Computed values

Calculations on Fe (Fm-3m) with SevenNet-0 (machine-learned potential) yield a mean atomic volume of 10.7 Å³/atom. In experiments on it, the volume is 11.58 Å³/atom (diffraction). Calculations on Sc2InAlN4 (C2/m) with GGA-PBE yield a mean atomic volume of 11.2 Å³/atom. With EAM (force field), we obtain for Pt2AgCu3 (Pm) a mean atomic volume of 13.5 Å³/atom. Calculations on O3-NiO2 with PET-OMat-S+D3(BJ) (machine-learned potential) yield a mean atomic volume of 10.6 Å³/atom. With GFN1-xTB (tight binding), we obtain for NiSi (P6_3/mmc) (initial structure: wurtzite) a mean atomic volume of 16.5 Å³/atom. As measured, NiSi (Pnma) has a volume of 12.09 Å³/atom (diffraction). With SevenNet-l3i5 (machine-learned potential), we obtain for Mg3Au (P6_3/mmc) ((0001) biaxial strain, ε = -1.6%) a mean atomic volume of 20.1 Å³/atom. As measured, unstrained Mg3Au (P63/mmc) has a volume of 19.72 Å³/atom (diffraction). Calculations on HfTi2MoSi4 (Pmmm) with GGA-PBE yield a mean atomic volume of 15.4 Å³/atom. Calculations on YZnIn (Imma) (-3% [010] uniaxial strain) with revPBE yield a mean atomic volume of 22.6 Å³/atom. Calculations on Al4Te2SeS (P3m1) with PBEsol+D3 yield a mean atomic volume of 26.7 Å³/atom. With SevenNet-l3i5 (machine-learned potential), we obtain for trirutile-type Li2TiF6 (-1.5% [100] uniaxial strain) a mean atomic volume of 11.1 Å³/atom. Experiment gives unstrained Li2TiF6 (P42/mnm) a volume of 10.64 Å³/atom (diffraction). Calculations on HfTiO4 (P-4m2) with BLYP yield a mean atomic volume of 11.2 Å³/atom. Calculations on Mn2Co2N (Cmmm) (+1% uniaxial strain along [100]) with PET-OMat-S (machine-learned potential) yield a mean atomic volume of 10.2 Å³/atom. With PET-OMat-S+D3(BJ) (machine-learned potential), we obtain for fluorite CeO2 ((001) biaxial strain, ε = +1%) a mean atomic volume of 13.5 Å³/atom. When unstrained CeO2 (Fm-3m) is measured, the volume is 13.19 Å³/atom (295 K, diffraction). With MACE-MPA-0 (machine-learned potential), we obtain for LuTaO4 (Pnc2) a mean atomic volume of 12.7 Å³/atom. Experiment gives LuTaO4 (P2/c) a volume of 11.92 Å³/atom (diffraction). Calculations on HfTiN2 (C2/m) ((100) biaxial strain, ε = +3%) with MACE-MPA-0 (machine-learned potential) yield a mean atomic volume of 11.1 Å³/atom. Calculations on Sn3SiO8 (Cmmm) (+2% biaxial strain in the (100) plane) with rigid-ion Morse (force field) yield a mean atomic volume of 11.3 Å³/atom. With DFT-LDA, we obtain for AlBN2 (P-6m2) a mean atomic volume of 11.8 Å³/atom. Calculations on rutile MgF2 (P42/mnm) with GGA-PBE yield a mean atomic volume of 11.4 Å³/atom. In experiments on it, the volume is 10.87 Å³/atom (diffraction). Calculations on HfZr3S8 (P1) (-1.6% [100] uniaxial strain) with CHGNet 0.3.0 (machine-learned potential) yield a mean atomic volume of 20.5 Å³/atom. Calculations on Al2PBr (R-3m) (P = 0.5 GPa) with DFT-LDA yield a mean atomic volume of 19.4 Å³/atom. With GGA-PBEsol, we obtain for SnSi2 (Cm) a mean atomic volume of 24.3 Å³/atom. Calculations on Mg2LaTaO6 (R-3) with PW91 yield a mean atomic volume of 13.2 Å³/atom. With MACE-MPA-0 (machine-learned potential), we obtain for W2Mo5 (C2/m) (P = 2.5 GPa) a mean atomic volume of 15.7 Å³/atom. With r2SCAN meta-GGA, we obtain for Ir2Ni6TaSi3 (Pm) a mean atomic volume of 12.0 Å³/atom. Calculations on PdAuSn8 (C222) (P = 4 GPa) with GGA-PBE yield a mean atomic volume of 24.1 Å³/atom. With PET-OMAD-S (machine-learned potential), we obtain for Ga4C (P-43m) (P = 4 GPa) a mean atomic volume of 14.8 Å³/atom. With MACE-MPA-0 (machine-learned potential), we obtain for ScLuS3 (R-3c) a mean atomic volume of 23.5 Å³/atom. With vdW-DF-cx, we obtain for CdZnSc4O8 (F-43m) a mean atomic volume of 12.5 Å³/atom. Calculations on CsLiNb2Se6 (R32) with MACE-MPA-0 (machine-learned potential) yield a mean atomic volume of 25.9 Å³/atom. Calculations on In2BAs3 (P3m1) (-1% [0001] uniaxial strain) with MACE-MPA-0 (machine-learned potential) yield a mean atomic volume of 24.4 Å³/atom. Calculations on CoMo3 (R-3m) with PET-OMat-S (machine-learned potential) (remark: not the ground state) yield a mean atomic volume of 14.7 Å³/atom. With SevenNet-l3i5 (machine-learned potential), we obtain for Mg2CdZnO4 (P4/mmm) ((001) biaxial strain, ε = +3%) a mean atomic volume of 11.4 Å³/atom.